Calculated properties

B$_{9}$Li$_{2}$N$_{9}$Se$_{8}$Sn$_{4}$ in P3m1 was studied in r2SCAN+rVV10, where its ΔH$_{f}$ equals -1.0 eV atom⁻¹.

Within DFT (r2SCAN), C$_{2}$MoZr in R$\bar{3}$m is found to have a ΔH$_{f}$ of -0.5 eV atom⁻¹.

TiSi2N4 in P63/mmc was studied in DFT (r2SCAN), where its ΔH$_{f}$ equals -1.2 eV atom⁻¹.

In$_{3}$LuSe$_{6}$ in R3 (ISPIN = 1) was studied in r2SCAN+rVV10, where its ΔH$_{f}$ equals -1.0 eV atom⁻¹.

Mg3(BO3)2 in Pnnm was studied in r2SCAN+rVV10, where its ΔH$_{f}$ equals -2.9 eV atom⁻¹.

La2NF in I41/amd was studied in DFT (r2SCAN), where its ΔH$_{f}$ equals -2.2 eV atom⁻¹.

Within DFT (r2SCAN), Zr2Ta2C3 in R-3m is found to have a ΔH$_{f}$ of -0.9 eV atom⁻¹.

AsPt$_{2}$ in I4/mmm was studied in DFT (r2SCAN), where its ΔH$_{f}$ equals -0.2 eV atom⁻¹.

Al$_{2}$CoPt$_{2}$ in I4/mmm was studied in DFT (PBEsol), where its ΔH$_{f}$ equals -0.7 eV atom⁻¹.

Be$_{2}$O$_{4}$Ti in R$\bar{3}$ was studied in DFT (r2SCAN), where its ΔH$_{f}$ equals -3.0 eV atom⁻¹.

B$_{8}$HfIn$_{6}$O$_{24}$Pb in R$\bar{3}$ was studied in DFT (r2SCAN), where its ΔH$_{f}$ equals -2.4 eV atom⁻¹.

Dy7O9F3 in R3 was studied in DFT (r2SCAN), where its ΔH$_{f}$ equals -4.0 eV atom⁻¹.

Al$_{3}$Lu$_{2}$Os in P6$_{3}$/mmc was studied in DFT (r2SCAN), where its ΔH$_{f}$ equals -0.7 eV atom⁻¹.

Within DFT (r2SCAN), In$_{2}$Ni$_{2}$O$_{12}$Rh$_{2}$SnZn in R3 is found to have a ΔH$_{f}$ of -1.3 eV atom⁻¹.

Within r2SCAN+rVV10, La$_{3}$Si$_{4}$Sr in Imm2 is found to have a ΔH$_{f}$ of -0.7 eV atom⁻¹.

Al$_{4}$Cu$_{3}$PtTe$_{8}$ in P$\bar{4}$ was studied in r2SCAN+rVV10, where its ΔH$_{f}$ equals -0.3 eV atom⁻¹.

Within DFT (r2SCAN), Cs$_{2}$ZrO$_{3}$ (caesium zirconate) in Cmcm is found to have a ΔH$_{f}$ of -2.7 eV atom⁻¹.

Within DFT (PBEsol), hcp magnesium metal in P6$_{3}$/mmc is found to have a ΔH$_{f}$ of 0.0 eV atom⁻¹.

Within DFT (r2SCAN), Ca$_{6}$CrFeN$_{6}$ in Amm2 is found to have a ΔH$_{f}$ of -1.0 eV atom⁻¹.

Within DFT (r2SCAN), Mg$_{3}$N$_{4}$W in I$\bar{4}$3m is found to have a ΔH$_{f}$ of -1.0 eV atom⁻¹.

Nb$_{2}$O$_{3}$Ra in I4/mmm was studied in DFT (r2SCAN), where its ΔH$_{f}$ equals -2.3 eV atom⁻¹.

antiperovskite Mn$_{3}$NZn was studied in DFT (r2SCAN), where its ΔH$_{f}$ equals -0.4 eV atom⁻¹.

Within DFT (r2SCAN), B$_{2}$Lu$_{3}$Ni$_{7}$ in P6$_{3}$/mmc is found to have a ΔH$_{f}$ of -0.5 eV atom⁻¹.

SrCa(SO4)2 in Pmmn was studied in hybrid DFT (HSE06), where its ΔH$_{f}$ equals -2.3 eV atom⁻¹.

Within DFT (r2SCAN), 1T-ZrTe2 in P-3m1 is found to have a ΔH$_{f}$ of -1.1 eV atom⁻¹. In the lab, it shows a formation enthalpy of -294.1 kJ/mol (powder, 298.15 K, fluorine combustion calorimetry).

Within DFT (r2SCAN), Au$_{2}$Gd$_{4}$O$_{9}$ in Pbcn is found to have a ΔH$_{f}$ of -2.6 eV atom⁻¹.

Within hybrid DFT (HSE06), Mg7Co2O9 in Fm-3m is found to have a ΔH$_{f}$ of -2.5 eV atom⁻¹.

BOTi$_{3}$ in Pmn2$_{1}$ was studied in DFT (r2SCAN), where its ΔH$_{f}$ equals -1.5 eV atom⁻¹.

LiMgNaSbSe$_{4}$Tl in R3m was studied in DFT (r2SCAN), where its ΔH$_{f}$ equals -1.0 eV atom⁻¹.

KYMgGe2Se6 in P312 was studied in r2SCAN+rVV10, where its ΔH$_{f}$ equals -1.1 eV atom⁻¹.

Within DFT (r2SCAN), LaN$_{2}$Ti in Pmmn is found to have a ΔH$_{f}$ of -1.7 eV atom⁻¹.

AuBa$_{24}$O$_{36}$Zr$_{5}$ in P$\bar{1}$ was studied in r2SCAN0, where its ΔH$_{f}$ equals -3.0 eV atom⁻¹.